Simulation summary

Calculations on LaLuY2O6 (space group Pm) (+1% uniaxial strain along [100]) with r2SCAN+rVV10+SOC yield a volume of 14 Å³ per atom.

With DFT (LDA), we obtain for Ga2NP (space group R3m) (biaxially strained by -3% in the (0001) plane) a volume of 15 Å³ per atom.

Calculations on SnAlRe (space group I4mm) with DFT (r2SCAN) yield a volume of 16 Å³ per atom.

With DFT (PBEsol), we obtain for CoGaLa2O6 (space group R-3) a volume of 11 Å³ per atom.

When unstrained PbSe (Fm-3m) is measured, the volume is 28.67 Å³/atom (298 K, diffraction). Calculations on rocksalt lead selenide (space group Fm-3m) (ε_[111] = -1.2%, uniaxial) with PET-OMAD-S (machine-learned potential) yield a volume of 28 Å³ per atom.

Calculations on Zr2MgO5 (space group Cmcm) with mBEEF yield a volume of 13 Å³ per atom.

Calculations on Cr3N (space group P6322) (biaxially strained by -1.5% in the (0001) plane) with HSE12s yield a volume of 9 Å³ per atom.

In the lab, unstrained MoB (I41/amd) shows a volume of 10.23 Å³/atom (diffraction). Calculations on molybdenum monoboride (space group I41/amd) (biaxially strained by +1.6% in the (100) plane) with MACE-MPA-0 (machine-learned potential) yield a volume of 11 Å³ per atom.